DFT results

crystal, space group, experimental value, functional, volume per atom [Å³ per atom]
LuYMgHg, F-43m, -, r2SCAN, 25.2
Li2BeS2, "Pna21, orthorhombic", -, PBE, 14.8
BeInI4, "P222, orthorhombic", -, r²SCAN+rVV10, 40.5
MgIn2F4, "I4/mmm, tetragonal", -, r2SCAN, 16.5
VB (vanadium monoboride), "Pnma, orthorhombic", "VB (Cmcm): volume 9.16 Å³/atom (295 K, diffraction)", PBE, 9.1
CsSrPS4, "P21/m, monoclinic", -, PBE, 30.2
Ti(PO4)F, "C2/c, monoclinic", -, r²SCAN+rVV10, 11.7
BiF5, I4/mcm, BiF5 (I4/m): volume 15.26 Å³/atom (diffraction), r²SCAN+D4, 11.1
Ag2BaGeS4, I-42m, volume 23.36 Å³/atom (diffraction), r²SCAN+rVV10, 23.2
Rb2PdS6, "I4/m, tetragonal", -, r²SCAN+rVV10, 28.8
Co2GaAl4, "Amm2, orthorhombic", -, r2SCAN, 13.5
HgTa3S6, "Cmcm, orthorhombic", -, r2SCAN, 22.0